First-principles data

crystal, space group, theory, remark, result, measured
BaCu2Te2, Pnma, hybrid DFT (HSE06), -, calculated min. direct gap 1.23 eV; calculated SOC-corrected band gap 1.05 eV, -
Mg6TiO8, Fm-3m, r²SCANh, -, calculated min. direct gap 5.19 eV; density 3.60 g/cc; E_compound − E_competing phases 32 meV per atom, -
Lu(SeO3)F, P21/c, hybrid DFT (HSE06), -, calculated min. direct gap 6.14 eV; calculated SOC-corrected band gap 5.92 eV; density 6.72 g/cc; E_compound − E_competing phases 34 meV per atom, -
HgZnO2, R-3m, r²SCANh, -, calculated min. direct gap 2.07 eV; density 9.25 g/cc; E_compound − E_competing phases 67 meV per atom, -
Be2AlO2N, Cmc21, hybrid DFT (HSE06), -, calculated min. direct gap 7.00 eV; density 3.17 g/cc; E_compound − E_competing phases 98 meV per atom, -
Bi2OS2, P4/nmm, HSE06+D3, -, calculated min. direct gap 1.21 eV; calculated SOC-corrected band gap 0.59 eV; density 7.94 g/cc; E_compound − E_competing phases 2 meV per atom, "band gap 0.99 eV (tetragonal layered, CeOBiS2 type, powder, diffuse reflectance), optical gap 0.99 eV (from a Tauc plot that assumes a direct transition, at an unstated temperature, by diffuse reflectance, on a powder)"
wulfenite (lead molybdenum oxide), -, hybrid DFT (HSE06), -, calculated min. direct gap 3.76 eV, -
HgCdS2, P3m1, hybrid DFT (HSE06), -, calculated min. direct gap 1.18 eV, -
AlSb2Te2Br4, P-1, hybrid DFT (HSE06), -, calculated min. direct gap 1.41 eV, -
alpha-SnSe, Pnma, hybrid DFT (HSE06), -, calculated min. direct gap 1.11 eV; calculated SOC-corrected band gap 0.92 eV, "smallest direct gap 1.05 eV (orthorhombic layered Pmcn, 300 K, polarised white-light reflection/transmission), band gap 0.9 eV (Pnma, indirect)"
wurtzite GaN, P63mc, r²SCANh, -, calculated min. direct gap 3.13 eV; density 6.16 g/cc; E_compound − E_competing phases -668 meV per atom, "band gap 3.36 eV (hexagonal, 300 K), density 6.1 g/cm³ (wurtzite, 300 K)"
MnGa2S4, I-4, hybrid DFT (HSE06), -, calculated min. direct gap 3.52 eV; calculated SOC-corrected band gap 3.52 eV, "band gap 3.47 eV (single crystal, in the basal plane, spectroscopic ellipsometry)"
Lu(SH)S, Cmc21, hybrid DFT (HSE06), -, calculated min. direct gap 3.52 eV; calculated SOC-corrected band gap 2.94 eV, -
Cu2GaAlSe4, I-4, hybrid DFT (HSE06), -, calculated min. direct gap 1.79 eV; density 5.08 g/cc; E_compound − E_competing phases 1 meV per atom, -
xenotime-type scandium orthoarsenate, -, hybrid DFT (HSE06), -, calculated min. direct gap 6.00 eV, -
PrCuS2, P21/c, hybrid DFT (HSE06), 4f levels left out, calculated min. direct gap 2.05 eV, -
Sc2Ge2O7, Fd-3m, HSEsol, -, calculated min. direct gap 5.77 eV; density 5.34 g/cc; E_compound − E_competing phases -11 meV per atom, -
Zn4TeSe3, R3m, hybrid DFT (HSE06), -, calculated min. direct gap 1.52 eV; calculated SOC-corrected band gap 1.22 eV, -
CuNb3O8, P21/c, r²SCANh, -, calculated min. direct gap 1.61 eV; calculated SOC-corrected band gap 1.53 eV; density 5.63 g/cc; E_compound − E_competing phases 18 meV per atom, "smallest direct gap 1.45 eV (powder, optical absorption edge), band gap 1.3 eV (300 K)"
KIn5S8, C2/m, hybrid DFT (HSE06), -, calculated min. direct gap 2.51 eV; calculated SOC-corrected band gap 2.39 eV, -
InClF2, P42/mnm, hybrid DFT (HSE06), -, calculated min. direct gap 4.57 eV, -
CaGa4O7, C2/c, hybrid DFT (HSE06), -, calculated min. direct gap 4.52 eV, -
CsSmCdSe3, Cmcm, hybrid DFT (HSE06), 4f levels left out, calculated min. direct gap 3.04 eV, "band gap 2.45 eV (single crystal, (001) face)"
Sr3Nb2O8, R-3m, hybrid DFT (HSE06), -, calculated min. direct gap 5.86 eV, -
Sr6MgHf(BO3)6, R-3, hybrid DFT (HSE06), -, calculated min. direct gap 6.77 eV; calculated SOC-corrected band gap 6.64 eV, -
tricadmium tellurate, R-3, hybrid DFT (HSE06), -, calculated min. direct gap 2.53 eV; density 6.87 g/cc; E_compound − E_competing phases -72 meV per atom, -
BaCoO2, P3121, hybrid DFT (HSE06), -, calculated min. direct gap 2.61 eV; calculated SOC-corrected band gap 2.61 eV, -
CuPtSbS3, P212121, hybrid DFT (HSE06), -, calculated min. direct gap 1.64 eV; density 6.51 g/cc; E_compound − E_competing phases -23 meV per atom, -
Mg5CdO6, C2/m, hybrid DFT (HSE06), -, calculated min. direct gap 5.01 eV, -
Sr2Hf7O16, R-3, hybrid DFT (HSE06), -, calculated min. direct gap 6.35 eV; calculated SOC-corrected band gap 6.14 eV, -
Ag2BeSiO4, Pca21, hybrid DFT (HSE06), -, calculated min. direct gap 2.33 eV; calculated SOC-corrected band gap 2.31 eV; density 5.87 g/cc; E_compound − E_competing phases 33 meV per atom, -
Ti2Sn3O10, Cmm2, hybrid DFT (HSE06), -, calculated min. direct gap 3.61 eV, -